{"compound": "Sr5Ge3H", "space_group": "I4/mcm", "method": "PET-OMAD-S (machine-learned potential)", "energy of formation [eV/atom]": -0.59}
{"compound": "Mg3ZnS4", "space_group": "C2/m", "system": "+2.4% biaxial strain in the (010) plane, other dimensions held", "method": "LDA", "calculated band gap [eV]": 1.39}
{"compound": "wurtzite zinc telluride", "system": "-2% uniaxial strain along [0001]", "method": "PBEsol", "volume [Å³/atom]": 27.6, "lab value": "unstrained ZnTe (P63mc): volume 27.59 Å³/atom (diffraction)"}
{"compound": "In3GaSb4", "space_group": "P3m1", "system": "+4.5% biaxial strain in the (0001) plane", "method": "PBEsol", "mean in-plane stress, positive in tension [GPa]": 3.575}
{"compound": "tantalum diselenide", "space_group": "P6_3/mmc", "system": "on the lattice of TaS2", "method": "LDA", "density of states within about 0.2 eV of the Fermi level [states/eV per atom]": 0.649}
{"compound": "titanium monosilicide", "space_group": "Cmmm", "system": "-0.5% biaxial strain in the (010) plane", "method": "PBE", "remark": "without LO-TO splitting", "top optical phonon [cm-1]": 357}
{"compound": "Zr2S3Se", "space_group": "P3m1", "method": "LDA", "volume [Å³/atom]": 21.6}
{"compound": "LaYO3", "space_group": "P3m1", "system": "+0.75% uniaxial strain along [0001]", "method": "SCAN", "volume [Å³/atom]": 15.0}
{"compound": "iron phosphorus trisulfide", "space_group": "C2/m", "method": "r²SCAN", "remark": "not the ground state", "largest spin moment on one atom [μB]": 3.308, "lab value": "ordered moment 4.52 μB (monoclinic layered, single crystal, for Fe, 2 K, single-crystal neutron diffraction)"}
{"compound": "MnFePdNi5", "space_group": "P4/mmm", "method": "PET-OMat-S (machine-learned potential)", "shear modulus (Hill average) [GPa]": 84.69, "Young's modulus (Hill average) [GPa]": 209.9, "elastic constant C11 [GPa]": 201.4, "elastic constant C12 [GPa]": 99.28, "elastic constant C13 [GPa]": 102.9, "elastic constant C33 [GPa]": 196.4}
{"compound": "L12 PtNi3", "system": "on the lattice of PtCu3", "method": "PET-OMat-S (machine-learned potential)", "shear modulus (Hill average) [GPa]": 68.47, "Young's modulus (Hill average) [GPa]": 177.9, "elastic constant C11 [GPa]": 213.5, "elastic constant C12 [GPa]": 114.7, "elastic constant C44 [GPa]": 85.26, "Poisson's ratio (Hill average)": 0.299}
{"compound": "Mn3Cu7Sb3", "space_group": "P6_3/m", "method": "PBE", "largest spin moment on one atom [μB]": 3.180}